DFT results

PET-OMAD-S (machine-learned potential) gives the (10-10) surface of Pd2AuZn6 (space group P-62m) (12.7 Å film) a surface energy of 1.31 J/m².
HISS predicts that the (101) facet of La$_{2}$Zr$_{2}$O$_{5}$Te$_{2}$ (space group I4/mmm, tetragonal) (12.2 Å slab) has a computed electronic band gap of 1.68 eV.
rev-vdW-DF2 gives the (110) facet of Ta$_{5}$W$_{4}$Ru (space group P4/mmm, tetragonal) (9.0 Å slab) a N(E) within ~0.2 eV of E$_{F}$ of 0.798 states/eV per atom.
DFT-HSE06 predicts that a (100)-cut slab of Cu2CeSi2 (about 8 Å thick) has a N(E) within ~0.2 eV of E$_{F}$ of 0.531 states/eV per atom.
r2SCAN+D4 gives a neutral H vacancy in Rb$_{2}$ZnAsH (space group P2$_{1}$/m, monoclinic) (periodic cell with 30 atoms) (remark: doubtful) a computed largest energy gap near the Fermi level of 0.628 eV.
DFT (LDA) predicts that Mo$_{2}$As$_{2}$P (space group Imm2, orthorhombic) (remark: doubtful: it includes the strain energy of another functional's geometry) has a ΔE$_{f}$ of -0.35 eV atom⁻¹.
DFT-PBEsol predicts that the (101) facet of MoRh$_{5}$Ga$_{4}$ (space group P4/mmm, tetragonal) (11.3 Å slab) has a work function Φ of 4.11 eV.
HISS predicts that a C-on-O substitution (site 1 of 2) in trirutile zinc tantalate (1-in-24 replacement) has a computed largest energy gap near the Fermi level of 2.794 eV, a computed occupied-unoccupied gap of 2.794 eV, a cell spin magnetic moment of 2 μ_B and a highest spin magnetic moment among all atomic sites of 1.064 μ_B. In the lab, undoped ZnTa2O6 (Pbcn) shows a band gap of 4.36 eV.
DFT-HSE06 predicts that the (101) facet of NbPt$_{3}$Al$_{2}$ (space group P4/mmm, tetragonal) (13.7 Å slab) has a computed electronic band gap of 0.00 eV.
BEEF-vdW gives the (110) facet of Ti$_{3}$Mo$_{2}$Pt (space group P4/mmm, tetragonal) (8.9 Å slab) a N(E) within ~0.2 eV of E$_{F}$ of 1.129 states/eV per atom.
TM predicts that the (11-20) surface of RaCd2As2 (space group P-3m1) (4.5 Å film) has an E$_{vac}$ − E$_{VBM}$ of 3.85 eV.
DFT-PBEsol predicts that BaY$_{2}$S$_{3}$ (space group P-3m1, trigonal) has a C$_{33}$ of 126.2 GPa, a C$_{44}$ of 66.93 GPa, a VRH Poisson's ratio of 0.264, a polycrystalline longitudinal sound velocity of 5.336 km/s, a polycrystalline transverse sound velocity of 3.024 km/s and a Debye temperature (elastic) of 350.8 K.
DFT-PBEsol predicts that the (110) facet of NbIr$_{8}$ (space group I4/mmm, tetragonal) (11.6 Å slab) has a N(E) within ~0.2 eV of E$_{F}$ of 1.120 states/eV per atom.
DFT-PBEsol gives the (11-20) surface of Sn2Ge3SeTe4 (space group R3m) (4.3 Å film) an electron affinity χ of 3.91 eV.
DFT (LDA) gives Sc$_{2}$InN$_{3}$ (space group I4/mmm, tetragonal) (remark: doubtful) a m$_{e}$* of 0.27 m₀.
DFT-r2SCAN predicts that a Br-on-S substitution (next to 2 Cr and 1 Sb) in chromium antimony trisulfide (space group Pnma, orthorhombic) (1-in-24 replacement) (remark: doubtful: the moment doesn't fit the electron count, so bands are partly filled on this k-mesh) has a computed largest energy gap near the Fermi level of 0.887 eV and a computed occupied-unoccupied gap of 0.000 eV. When undoped CrSbS3 (Pnma) is measured, the band gap is 0.9 eV (resistivity against temperature).
r2SCAN+D3(BJ)-ATM gives an O-on-F substitution (site 1 of 3) in ZnVF$_{5}$ (space group C2/c, monoclinic) (10% O substitution) a cell spin magnetic moment of 3 μ_B and a highest spin magnetic moment among all atomic sites of 1.560 μ_B.
DFT-r2SCAN predicts that Mo3GaSe3 (space group P63/m) has an a-axis lattice constant of 8.778 Å and a cell parameter along the c axis of 4.497 Å.
DFT-PBEsol gives La$_{3}$Ga$_{2}$Ge$_{4}$ (space group C2/m, monoclinic) a N(E) within ~0.2 eV of E$_{F}$ of 0.457 states/eV per atom, an isotropic shear modulus μ (Hill approximation) of 29.83 GPa, an E$_{Hill}$ of 78.46 GPa, a VRH Poisson's ratio of 0.315, a polycrystalline longitudinal sound velocity of 4.023 km/s and a polycrystalline transverse sound velocity of 2.090 km/s.
DFT-PBEsol predicts that V substituting for Mo in Na2MoO4 (space group Fddd) (1 in 4) has a cell spin magnetic moment of 1 μ_B and a highest spin magnetic moment among all atomic sites of 0.212 μ_B.
DFT-r2SCAN predicts that USn$_{3}$ (space group Pm-3m, cubic) (remark: not the ground state; doubtful: it includes the strain energy of another functional's geometry) has a ΔE$_{f}$ of -0.18 eV atom⁻¹. Experiment gives it a formation enthalpy of -96.6 kJ/mol, or -0.25 eV/atom (298 K).
DFT-HSE06 predicts that SnC$_{2}$N$_{2}$S$_{2}$ (space group P-1, triclinic) has a computed largest energy gap near the Fermi level of 3.178 eV and a computed occupied-unoccupied gap of 3.178 eV. Experimentally, it has an optical gap of 3.37 eV (powder, diffuse reflectance).
DFT-PBEsol predicts that a neutral Zr antisite on the Ge site (9-fold site) in ZrRh$_{6}$Ge$_{4}$ (space group P-6m2, hexagonal) (vs. pure elements, 33 atoms/cell) has a formation energy E$_{f}$ of 1.10 eV.
DFT-PBEsol predicts that the (100) surface of CaMg2Cu2 (space group I4/mmm) (4.2 Å film) has a computed electronic band gap of 0.00 eV.
DFT-PBEsol predicts that the (100) surface of Sr2Pd2Ag (space group P4/mbm) (14.8 Å film) has a N(E) within ~0.2 eV of E$_{F}$ of 0.412 states/eV per atom.
DFT (LDA) predicts that the (100) facet of SrCuZnGe$_{2}$ (space group P4/nmm, tetragonal) (8.6 Å slab) has a work function Φ of 3.78 eV.
HISS gives the (001) facet of ordered SnS$_{0.2}$Se$_{0.8}$ (space group I4/mmm, tetragonal) (14.8 Å slab) a computed electronic band gap of 0.36 eV.
rev-vdW-DF2 predicts that SnSiO$_{3}$ (space group Cmcm, orthorhombic) has an ω$_{max}$(Γ) of the simulation cell of 742.6 1/cm.
DFT-HSE06 gives the (101) facet of Ti$_{2}$Cr (space group I4/mmm, tetragonal) (14.5 Å slab) a work function Φ of 3.51 eV.
r2SCAN+rVV10 gives the (11-20) facet of HgZn$_{2}$Se$_{2}$Te (space group P3m1, trigonal) (8.4 Å slab) a surface energy of 0.36 J/m².
DFT-r2SCAN gives a neutral Ge vacancy (site 1 of 3) in La$_{2}$Cu$_{3}$PtGe$_{4}$ (space group P-4m2, tetragonal) (vs. pure elements, 30 atoms/cell) a formation energy E$_{f}$ of 1.07 eV.
DFT-r2SCAN predicts that the (001) surface of MgSi2O5 (space group Cmcm) (9.6 Å film) has an electron affinity χ of 3.49 eV.